DFT results

vdW-DF2 gives TlGaSe2 (I4/mcm) a formation energy per atom of -0.6 eV atom⁻¹.

DFT-r2SCAN gives YAuGe (P63mc) a formation energy per atom of -0.9 eV atom⁻¹.

Measurements on Ga2Ca (P63/mmc) find a formation enthalpy of -116 kJ/mol (give or take 0.05, at 298 K, by liquid-gallium solution calorimetry). DFT-PBE predicts that Ga2Ca (No. 194) has a formation energy per atom of -0.5 eV atom⁻¹.

PET-OMat-S (machine-learned potential) predicts that T2-Al2MgC2 (No. 164) has a formation energy per atom of -0.1 eV atom⁻¹.

Measurements on RuS2 (Pa-3) find a formation enthalpy of -49.2 kcal/mol (298 K). DFT-PBEsol predicts that RuS2 (P42/mnm) has a formation energy per atom of -0.4 eV atom⁻¹.

DFT-PBEsol predicts that Ru2NbAl (No. 123) has a formation energy per atom of -0.6 eV atom⁻¹.

DFT-PBEsol gives TaZrHf2N4 (No. 119) a formation energy per atom of -1.7 eV atom⁻¹.

rVV10 predicts that VTa2N3 (No. 174) has a formation energy per atom of -1.1 eV atom⁻¹.

PBE+rVV10L predicts that D022 Pd3Nb has a formation energy per atom of -0.4 eV atom⁻¹.

r2SCAN+rVV10 predicts that PdSr2O3 (No. 71) (remark: doubtful: it includes the strain energy of another functional's geometry) has a formation energy per atom of -2.4 eV atom⁻¹.

DFT-r2SCAN predicts that Heusler InCu2Y (remark: doubtful: it includes the strain energy of another functional's geometry) has a formation energy per atom of -0.4 eV atom⁻¹.

In experiments on LaGa2 (P6/mmm), the formation enthalpy is -208 kJ/mol (give or take 0.025, by direct synthesis calorimetry). DFT-PBE gives LaGa2 (P6/mmm) a formation energy per atom of -0.7 eV atom⁻¹.

vdW-DF gives BiSr2 (No. 139) (remark: doubtful: it includes the strain energy of another functional's geometry) a formation energy per atom of -0.9 eV atom⁻¹.

As measured, HfC (Fm-3m) has a formation enthalpy of -219 kJ/mol, or -1.13 eV/atom (NaCl type). DFT-PBEsol predicts that rock-salt HfC (Fm-3m) has a formation energy per atom of -1.0 eV atom⁻¹.

revPBE gives AlWZrC (No. 187) a formation energy per atom of -0.4 eV atom⁻¹.

DFT-r2SCAN predicts that Mo3RuN4 (No. 187) has a formation energy per atom of -0.1 eV atom⁻¹.